Calculated properties

At the GGA-PBE level, Ge$_{2}$HfO$_{8}$Si (P2) shows an electron effective mass of 0.38 m_e.
At the SevenNet-0 (machine-learned potential) level, Ca2HfSnO6 (Amm2) (remark: without LO-TO splitting) shows a highest zone-center phonon of 783 cm-1.
At the GW (G₀W₀@PBE) level, tetragonal hafnium oxide (-1% uniaxial strain along [001]) shows a theoretical smallest direct gap of 6.106 eV. Experiment gives unstrained HfO2 (monoclinic, P21/c) a smallest direct gap of 5.61 eV (powder, 300 K, diffuse reflectance).
At the PET-MAD-S 1.6 (machine-learned potential) level, B2 ruthenium aluminide (+2.4% uniaxial strain along [110]) shows a volume of 13.4 Å³/atom. In the lab, unstrained RuAl (Pm-3m) shows a volume of 13.39 Å³/atom (diffraction).
According to MACE-MPA-0+D3(BJ) (machine-learned potential), B1 cesium bromide has a volume of 47.0 Å³/atom.
According to rev-vdW-DF2, Mo$_{2}$S$_{3}$Se (P2$_{1}$/m) (-2.4% biaxial strain in the (001) plane) has a volume of 17.9 Å³/atom.
At the LDA level, an isolated sheet of S$_{5}$Se$_{3}$Sn$_{4}$ (+1% uniaxial strain in its plane, at right angles to a shortest lattice vector) shows an energy relative to the unstrained cell of 0.699 meV/atom and a uniaxial stress, positive in tension of 0.681 N/m.
According to GGA-PBE, Al2TaVO8 (Cm) has a hole mass (harmonic mean over directions) of 3.275 m_e.
At the MACE-MPA-0 (machine-learned potential) level, HfO$_{6}$Pb$_{2}$Zr (R3m) (+0.5% uniaxial strain along [11-20]) shows a volume of 15.0 Å³/atom.
At the SevenNet-0 (machine-learned potential) level, Hf$_{2}$N$_{4}$NbTi (Cmmm) (+1% biaxial strain in the (001) plane) shows a volume of 11.2 Å³/atom.
At the r²SCAN level, high tridymite (silica) (-2.4% uniaxial strain along [11-20]) shows an energy relative to the unstrained cell of 5.158 meV/atom and a uniaxial stress, positive in tension of -3.925 GPa.
According to GGA-PBE, ReSTe (P$\bar{6}$m2) (at 6 GPa) has a magnetic moment of 0.09 μB/atom.